Crystal & Symmetry & Case & measured & Method & Remark & Result \\
\hline
monoclinic TaNbTiSi$_{6}$ & P2, no. 3 & - & - & r2SCAN meta-GGA & - & density of states within about 0.4 eV of the Fermi energy 0.266 states/eV per atom \\
SnO & - & indium at the tin position in a sheet, with 5.56% indium & - & DFT (PBEsol) & doubtful: the average over energy may be far from the value at the Fermi level itself, and can even change the other way & density of states within about 0.4 eV of the Fermi energy 0.088 states/eV per atom \\
Fe2Cu4PtNi & Amm2 & - & - & DFT (PBEsol) & - & density of states within about 0.4 eV of the Fermi energy 0.784 states/eV per atom; spin polarisation near the Fermi level -59.77 %; largest on-site spin moment 2.807 μB; ΔE$_{mix}$ vs. P-6m2 Fe$_{6}$PtNi and P-6m2 Cu$_{6}$PtNi 52.35 meV per atom \\
monoclinic AgAl & Pm, no. 6 & zinc at the silver position (site 3 of 4), 25% Zn-doped, under +1.5% (001) epitaxial strain & - & WC & doubtful: the k-mesh, or the interpolation on it, may be too coarse & density of states within about 0.4 eV of the Fermi energy 0.342 states/eV per atom \\
hexagonal HfMoN$_{2}$ & P-6m2, no. 187 & neutral oxygen interstitial defect, 36 atoms/cell & - & rVV10 & - & density of states within about 0.4 eV of the Fermi energy 0.452 states/eV per atom \\
hexagonal MnNiP & P-62m, no. 189 & - & - & TPSS & - & density of states within about 0.4 eV of the Fermi energy 0.594 states/eV per atom; spin polarisation near the Fermi level -48.85 %; largest on-site spin moment 2.359 μB \\
LiBeIrCu & F-43m & - & - & r2SCAN meta-GGA & - & density of states within about 0.4 eV of the Fermi energy 0.247 states/eV per atom \\
Ti2CdPb & Pmmm & - & - & WC & - & density of states within about 0.4 eV of the Fermi energy 0.929 states/eV per atom \\
SnSiGe2 & Pm & neutral Sn vacancy (site 1 of 3), 24-atom cell & - & DFT (PBEsol) & - & density of states within about 0.4 eV of the Fermi energy 0.228 states/eV per atom \\
B2 RuAl & Pm-3m, no. 221 & gold at the ruthenium position, substitution level 1/16 & - & LAK & doubtful & density of states within about 0.4 eV of the Fermi energy 0.588 states/eV per atom \\
orthorhombic ordered TiGa$_{0.25}$Al$_{0.75}$ & Pmmm, no. 47 & zirconium at the titanium position, substitution level 1/16 & - & AM05 & - & density of states within about 0.4 eV of the Fermi energy 0.863 states/eV per atom \\
monoclinic NbWSi$_{4}$ & C2/m, no. 12 & gallium at the silicon position (next to 2 Nb, 5 Si and 3 W), with 8.33% gallium & - & DFT (PBE) & - & density of states within about 0.4 eV of the Fermi energy 0.295 states/eV per atom \\
α-Zr(10-10) surface & - & slab thickness = 11.0 Å & - & DFT (PBE) & - & density of states within about 0.4 eV of the Fermi energy 1.356 states/eV per atom \\
SnGe6Si & P3m1 & Sb substituting for Sn, 1 in 4 & - & r2SCAN meta-GGA & doubtful & density of states within about 0.4 eV of the Fermi energy 0.124 states/eV per atom \\
tetragonal ordered Pt$_{2}$Si$_{0.25}$Ge$_{0.75}$ & I4/mmm, no. 139 & - & - & DFT (PBE) & - & density of states within about 0.4 eV of the Fermi energy 0.269 states/eV per atom \\
orthorhombic CoTe$_{2}$ & Pnnm, no. 58 & neutral tellurium vacancy defect, 24 atoms/cell & - & DFT (PBE) & - & density of states within about 0.4 eV of the Fermi energy 0.647 states/eV per atom \\
rhombohedral HgZnSeTe & R3m, no. 160 & gold at the mercury position, with 25% gold & - & DFT-LDA & - & density of states within about 0.4 eV of the Fermi energy 0.179 states/eV per atom \\
rhombohedral InCu$_{3}$O$_{2}$ & R-3m, no. 166 & - & - & PW91 & - & density of states within about 0.4 eV of the Fermi energy 0.105 states/eV per atom \\
tetragonal LiMn$_{2}$Se$_{4}$ & I4$_{1}$/amd, no. 141 & neutral antisite lithium on the manganese sublattice, 28 atoms/cell & - & DFT (PBE) & - & density of states within about 0.4 eV of the Fermi energy 0.398 states/eV per atom; spin polarisation near the Fermi level 27.37 %; net spin magnetisation per cell 21.8 μB; largest on-site spin moment 3.375 μB \\
trigonal Pt$_{2}$Ge & P31m, no. 157 & - & - & DFT (PBE) & - & density of states within about 0.4 eV of the Fermi energy 0.225 states/eV per atom \\
orthorhombic Fe$_{3}$CoNi$_{8}$ & Pmmm, no. 47 & aluminum at the nickel position (site 2 of 5), with 12.5% aluminum & - & DFT (PBEsol) & - & density of states within about 0.4 eV of the Fermi energy 0.937 states/eV per atom; spin polarisation near the Fermi level -53.76 %; largest on-site spin moment 2.818 μB \\
hexagonal CaHgP & P-62m, no. 189 & - & - & DFT (PBE) & - & density of states within about 0.4 eV of the Fermi energy 0.385 states/eV per atom \\
NbWMo2Se8 & Pmm2 & - & - & DFT-LDA & - & density of states within about 0.4 eV of the Fermi energy 0.292 states/eV per atom \\
YbScSi2 & Amm2 & Ga substituting for Si (8-fold site), under +0.75% of biaxial strain in the (100) plane (on the ordered crystal's own axes), 25% Ga & - & r2SCAN meta-GGA & - & density of states within about 0.4 eV of the Fermi energy 0.560 states/eV per atom \\
orthorhombic ordered Hf$_{0.5}$Ti$_{0.5}$Si$_{2}$ & F222, no. 22 & neutral carbon interstitial defect, 36 atoms/cell & - & DFT (PBEsol) & - & density of states within about 0.4 eV of the Fermi energy 0.298 states/eV per atom \\
CdHfRe2Fe2 & Pm & - & - & DFT (PBEsol) & - & density of states within about 0.4 eV of the Fermi energy 0.913 states/eV per atom; spin polarisation near the Fermi level -3.04 %; largest on-site spin moment 1.657 μB \\
ScAl & R-3m & under +4.5% of biaxial strain in the (111) plane & - & DFT (PBE) & - & density of states within about 0.4 eV of the Fermi energy 0.591 states/eV per atom \\
tetragonal ordered W$_{0.875}$Mo$_{0.125}$ & P-4m2, no. 115 & zirconium at the tungsten position (site 2 of 3), with 14.3% zirconium & - & DFT (PBEsol) & - & density of states within about 0.4 eV of the Fermi energy 0.620 states/eV per atom \\
LiPd2Sb & Fm-3m & - & - & DFT-LDA & - & density of states within about 0.4 eV of the Fermi energy 0.436 states/eV per atom \\
Rh & - & - & shear modulus 147 GPa (fcc, 298 K, annealed), Young's modulus 386.4 GPa (298 K), C11 413 GPa (single crystal), C12 193.5 GPa (single crystal, 300 K), C44 184 GPa (single crystal) & PBEsol+D3(BJ)-ATM & - & density of states within about 0.4 eV of the Fermi energy 1.303 states/eV per atom; Hill-averaged shear modulus G$_{H}$ 186.7 GPa; Young's modulus (Voigt–Reuss–Hill average) 467.9 GPa; elastic stiffness constant C$_{11}$ 502.2 GPa; elastic stiffness constant C$_{12}$ 222.6 GPa; elastic stiffness constant C$_{44}$ 226.6 GPa \\
orthorhombic ordered Hf$_{0.5}$Ti$_{0.5}$N & Pmmm, no. 47 & carbon at the nitrogen position (next to 2 Hf and 4 Ti), +0.5% (100) biaxial strain ({110} of the parent cubic lattice), 1 out of 16 replaced & - & DFT (PBE) & - & density of states within about 0.4 eV of the Fermi energy 0.380 states/eV per atom \\
trigonal NbSi$_{2}$ & P3$_{2}$12, no. 153 & neutral antisite silicon on the niobium sublattice, 27 atoms/cell & - & RPBE & - & density of states within about 0.4 eV of the Fermi energy 0.321 states/eV per atom \\